Computed values

Mn3Os (Immm) was studied in r²SCAN, where its volume equals 13.8 Å³ per atom.

Eu2GaO4 (I4/mmm) was studied in r²SCAN, where its volume equals 12.7 Å³ per atom.

RbSbTeO6 (Imma) was studied in PBE, where its volume equals 15.3 Å³ per atom.

Y7Te8I5 (Cm) was studied in r2SCAN+rVV10, where its volume equals 40.2 Å³ per atom.

NbVBr2Cl4 (C2) was studied in r2SCAN+U+rVV10, where its volume equals 25.4 Å³ per atom.

Ca2CO2F4 (Cmc21) was studied in PBE, where its volume equals 16.0 Å³ per atom.

BaPtF6 (R-3) was studied in r²SCAN, where its volume equals 14.2 Å³ per atom.

Experimentally, K3NaMo2O8 (C2/c) has a volume of 17.14 Å³/atom (290 K, diffraction). Within r²SCAN, glaserite-type K3NaMo2O8 (P-3m1) is found to have a volume of 16.9 Å³ per atom.

Within r²SCAN, TaNb3Fe2B4 (Amm2) is found to have a volume of 11.4 Å³ per atom.

Li2AgF4 (Aea2) was studied in r²SCAN, where its volume equals 12.7 Å³ per atom.

Experimentally, LuTaO4 (P2/c) has a volume of 11.92 Å³/atom (diffraction). Within r²SCAN, LuTaO4 (I4_1/a) is found to have a volume of 11.8 Å³ per atom.

CaCeRhAs2 (P6_3mc) was studied in r²SCAN, where its volume equals 22.8 Å³ per atom.

Measurements on KCoO2 (P4/nmm) find a volume of 14.36 Å³/atom (diffraction). KCoO2 (I-42d) was studied in r2SCAN+U, where its volume equals 14.8 Å³ per atom.

In the lab, SrNi2(PO4)2·2H2O (C2/m) shows a volume of 9.52 Å³/atom (296 K, diffraction). SrNi2(PO4)2·2H2O (C2/m) was studied in r2SCAN+U+rVV10, where its volume equals 9.4 Å³ per atom.

Within r2SCAN+rVV10, Cs2PaTaTe6 (Fm-3m) is found to have a volume of 37.1 Å³ per atom.

Within r2SCAN+U, BaLaNiTcO6 (P1) is found to have a volume of 12.7 Å³ per atom.

In the lab, SrTa2O6 (Pnma) shows a volume of 13.12 Å³/atom (diffraction). Within r2SCAN+rVV10, SrTa2O6 (C2/c) is found to have a volume of 12.1 Å³ per atom.

DyBO3 (P212121) was studied in PBE, where its volume equals 10.4 Å³ per atom.

Within r²SCAN, Ca5MgB2N6 (Cmmm) is found to have a volume of 14.0 Å³ per atom.

Experimentally, I (Cmce) has a volume of 41.15 Å³/atom (100 K, diffraction). I (P3_121) was studied in PBE, where its volume equals 47.8 Å³ per atom.

CsCr2F6 (I4_1/amd) was studied in r2SCAN+U, where its volume equals 16.0 Å³ per atom.

RbAl(SO4)2 (P-3m1) was studied in r²SCAN, where its volume equals 14.4 Å³ per atom.

Within r²SCAN, Gd2ThSi6 (P6/mmm) is found to have a volume of 19.8 Å³ per atom.

KCdP (P6_3/mmc) was studied in r²SCAN, where its volume equals 27.8 Å³ per atom.

Within PBE, HoWN3 (Pnma) is found to have a volume of 11.9 Å³ per atom.

FeRh2Zn (P4/mmm) was studied in r²SCAN, where its volume equals 13.2 Å³ per atom.

Within r²SCAN, SrCrP (P4/nmm) is found to have a volume of 21.7 Å³ per atom.

Sc2Ga3 (Fdd2) was studied in r²SCAN, where its volume equals 18.3 Å³ per atom.

Li2SCl6 (P4_2/mnm) was studied in r2SCAN+rVV10, where its volume equals 20.5 Å³ per atom.

BaOs2Ge2 (I4/mmm) was studied in r2SCAN+rVV10, where its volume equals 20.6 Å³ per atom.

Within HSE06, Sr3Br2F4 (I4/mmm) is found to have a volume of 20.4 Å³ per atom.

Within r2SCAN+rVV10, BiBeCl5 (Pnma) is found to have a volume of 27.8 Å³ per atom.